Computed values

Ti2In (P63/mmc)
functional: hybrid DFT (HSE06)
calculated band gap: 0.00 eV

AgZn2BO4 (100) surface (I-42m, No. 121), 9.5 Å film
functional: hybrid DFT (HSE06)
calculated band gap: 2.14 eV

Hf2PtS3Se3 (Cm), sheet, 2 layers
functional: HISS
calculated band gap: 1.87 eV

Ta4Pt2CoNiCu4Al4 (I-42m, No. 121)
functional: DFT (LDA)
calculated band gap: 0.00 eV

perovskite NaCoF3 (001) surface, 10.7 Å film
functional: hybrid DFT (HSE06)
remark: not the ground state
calculated band gap: 4.67 eV

Zr4SO3H4Br4 (R3m, No. 160)
functional: DFT (LDA)
calculated band gap: 2.66 eV

La3V2N6 (I4/mmm), (101) surface, 7.6 Å film
functional: DFT (r2SCAN)
calculated band gap: 0.00 eV

Ba2CN2Br2 (C2/m), (010) surface, 6.9 Å film
functional: HSEsol
calculated band gap: 3.89 eV

Sr4PbSe5 (I4/m), (100) surface, 9.8 Å film
functional: hybrid DFT (HSE06)
calculated band gap: 2.61 eV

InAlO3, (100) film, about 10 Å thick (on the ordered crystal's own axes), with Se for the outermost O
functional: hybrid DFT (HSE06)
calculated band gap: 2.04 eV

ZrSb (010) surface (Cmcm, No. 63), 5.2 Å film
functional: HISS
calculated band gap: 0.00 eV

CrMo2CN2 (11-20) surface (P-6m2, No. 187), 7.0 Å film
functional: hybrid DFT (HSE06)
calculated band gap: 0.00 eV

V4C2PS (11-20) surface (P-6m2, No. 187), 4.6 Å film
functional: hybrid DFT (HSE06)
calculated band gap: 0.00 eV

Sc3Pd2In3 (10-10) surface (P-62m, No. 189), 6.4 Å film
functional: HISS
calculated band gap: 0.00 eV

CdS (R3m), (11-20) surface, 10.3 Å film
functional: HSE12s
calculated band gap: 2.74 eV
expt.: bulk CdS (hexagonal (wurtzite), P63mc): band gap 2.44 eV (powder, UV-Vis diffuse reflectance)

Al3BNP3 (010) surface (Cm, No. 8), 3.5 Å film
functional: HSE12
calculated band gap: 3.31 eV

InCl3, sheet
functional: hybrid DFT (HSE06)
calculated band gap: 5.40 eV

Ca3Ag2Ge4 (010) surface (C2/m, No. 12), 6.5 Å film
functional: DFT (r2SCAN)
calculated band gap: 0.00 eV

NdSF (100) surface (P4/nmm, No. 129), 3.9 Å film
functional: hybrid DFT (HSE06)
calculated band gap: 3.81 eV
expt.: bulk NdSF (tetragonal, PbFCl type, P4/nmm): optical gap 2.6 eV (diffuse reflectance)

Ca2CuFeO3Se (100) surface (P4/nmm, No. 129), 9.5 Å film
functional: hybrid DFT (HSE06)
remark: doubtful
calculated band gap: 0.39 eV

ordered ZrCuSi0.25Ge0.75As (I-42m, No. 121)
functional: hybrid DFT (HSE06)
calculated band gap: 0.00 eV

MgYCoCu3 (R3m, No. 160)
functional: DFT (r2SCAN)
calculated band gap: 0.00 eV

Mg6IrPd2 (10-10) surface (P-3m1, No. 164), 7.9 Å film
functional: r²SCAN+SOC
calculated band gap: 0.00 eV

HfZrN (11-20) surface (P3m1, No. 156), 8.1 Å film
functional: mBEEF
calculated band gap: 0.00 eV